GW (G0W0@PBEsol) gives rock-salt lithium bromide in #225 a calculated minimum vertical band gap of 7.240 eV. When it is measured, the band gap is 7.6 eV (rock salt, mostly low-temperature values).
rSCAN gives ordered Hf0.5Ti0.5S2 in #164 (-1% biaxial strain parallel to (0001)) a calculated minimum vertical band gap of 0.720 eV.
GFN1-xTB (tight binding) gives ordered Ge0.3Si0.7 in #160 (-1.6% biaxial strain parallel to (010)) (remark: doubtful: the gap is so narrow that the bands may be crossed or inverted) a calculated band gap of 0.12 eV. As measured, Ge0.3Si0.7 (alloy, amorphous) has an optical gap of 1.55 eV (film, hydrogenated (a-Si1-xGex:H), glow discharge).
SevenNet-0 (machine-learned potential) gives Y3GaO6 in R3 an elastic stiffness c44 of 60.13 GPa.
PET-OMAD-S (machine-learned potential) gives tetragonal lanthanum orthoniobate a cell volume per atom of 14.2 Å3/atom. As measured, LaNbO4 (C2/c) has a volume of 13.85 Å³/atom (diffraction).
PBE+U predicts that Ag2MnI6O18 in #143 has a cell volume per atom of 16.7 Å3/atom.
GGA-PBEsol gives RbScH4 in I-4m2 a cell volume per atom of 15.6 Å3/atom.
GGA-PBEsol predicts that lacunar spinel V4GaS8 in #216 has a magnetic moment of 0.38 μB/atom. Experiment gives it a saturation moment per atom of 0.062 μB.
PET-OMat-S (machine-learned potential) gives In3Al2As3Bi2 in #160 a Hill shear modulus of 20.82 GPa, an aggregate Young's modulus Y (VRH) of 53.76 GPa, a ν (Hill average) of 0.291, an aggregate compressional wave velocity VP of 3.563 km/s, a transverse wave speed cT in a polycrystalline solid of 1.933 km/s and a Debye characteristic temperature from elastic data of 204.3 K.
r²SCAN predicts that ordered InAs0.5Sb0.5 in #115 has a lattice constant a of 4.481 Å, a c of 6.338 Å, a crystallographic density Dx of 5.563 g/cm3, an average nearest-neighbor distance of 2.715 Å, a shortest As–X distance (X in the first shell) of 2.684 Å and a first-shell As bond distance (max.) of 2.684 Å.
r2SCAN+rVV10 gives chromium diselenide in #205 a density of states within about 0.4 eV of the Fermi energy of 0.356 states/eV per atom, a near-EF spin polarization of 16.79 %, a maximum site-projected spin moment of 2.909 μ_B and an energy difference ΔE with respect to the octahedral 1T phase of 43.55 meV/atom.
GGA-PBEsol predicts that Al4P3As in Amm2 has a harmonic mean of the directional hole effective masses of 0.298 m₀.
GGA-PBE predicts that Ca2AuScO4 in #123 has a cell volume per atom of 14.2 Å3/atom.
PBE+D3(BJ) gives InGa3Te4 in P3m1 (-1% uniaxial strain along [1-100]) a lattice constant a of 4.109 Å, a c of 16.83 Å, a crystallographic density Dx of 5.594 g/cm3, an average nearest-neighbor distance of 2.624 Å, a shortest In–X distance (X in the first shell) of 2.613 Å and a first-shell In bond distance (max.) of 2.817 Å.
GGA-PBEsol gives SnSi3 in P3m1 (-1.6% uniaxial strain along [11-20]) (remark: doubtful: it includes the strain energy of another functional's geometry) an energy relative to the unstrained structure of 3.590 meV/atom.
Stillinger-Weber (force field) gives ordered HgSe0.5Te0.5 in #160 a cell volume per atom of 30.8 Å3/atom.
RPBE gives CdAl in #166 a density of states within about 0.2 eV of the Fermi energy of 0.352 states/eV per atom.
GGA-PBEsol predicts that ordered TiSi0.5Ge0.5 in #47 has a lattice constant a of 3.629 Å, a lattice constant b of 3.769 Å, a c of 4.343 Å, a crystallographic density Dx of 5.491 g/cm3, an average nearest-neighbor distance of 2.616 Å and a shortest Ti–X distance (X in the first shell) of 2.616 Å.
r²SCAN predicts that Sr2MnSn2O7 in #113 has a magnetic moment of 0.00 μB/atom.
GLLB-SC predicts that MgCdTe2 in R3m has a conduction-band effective mass of 0.14 m₀.
LDA gives ZnSn3O4 in P4mm a harmonic mean of the directional hole effective masses of 0.858 m₀.
PET-OMAD-S (machine-learned potential) predicts that L12 Au3Pd in #221 has a ΔEf of -0.08 eV/atom. When Au3Pd (alloy, Fm-3m) is measured, the formation enthalpy is -32 kJ/mol (298 K, direct reaction calorimetry).
r²SCAN predicts that CrSe in Fm-3m (at 3 GPa) has a cell volume per atom of 18.4 Å3/atom. In experiments on CrSe (P63/mmc) at ambient pressure, the volume is 17.97 Å³/atom (diffraction).
GGA-PBE gives zinc-blende indium monoarsenide (under 4 GPa pressure) a lattice constant a of 6.034 Å, a crystallographic density Dx of 5.737 g/cm3, an average nearest-neighbor distance of 2.613 Å and a mean In-site bond distance (CN = 4) of 2.613 Å. When InAs (zincblende, F-43m) at ambient pressure is measured, a = 6.058 Å (ambient conditions) and the density is 5.667 g/cm³.
rVV10 predicts that TiMo2TaS8 in #25 has a cell volume per atom of 19.2 Å3/atom.
r²SCAN predicts that zinc-blende BP in F-43m has a cell volume per atom of 11.7 Å3/atom. In the lab, BP (F-43m) shows a volume of 11.77 Å³/atom (diffraction).
PBE+U gives CsTlCoO2 in Cccm a lattice constant a of 10.25 Å, a lattice constant b of 11.74 Å and a c of 6.734 Å.
GGA-PBE gives HfSiC2 in #160 (+0.75% biaxial strain parallel to (0001)) a calculated minimum vertical band gap of 1.297 eV.
PBE+D3(BJ) gives boron orthophosphate in #23 (uniaxial strain ε = -1.5% along [100]) (remark: doubtful) a harmonic mean of the directional hole effective masses of 3.382 m₀.
GGA-PBEsol predicts that Pt3NiSi4 in Cmc21 (-3% biaxial strain in the (001) plane, other dimensions held) has an average nearest-neighbor distance of 2.329 Å, a shortest Ni–X distance (X in the first shell) of 2.297 Å and a first-shell Ni bond distance (max.) of 2.841 Å.
GGA-PBEsol gives sodium bismuth disulfide in #166 (remark: without LO-TO splitting) a highest optical phonon frequency at Γ of 252 cm-1.
HSE predicts that TiTaO4 in #119 has a maximum site-projected spin moment of 0.642 μ_B.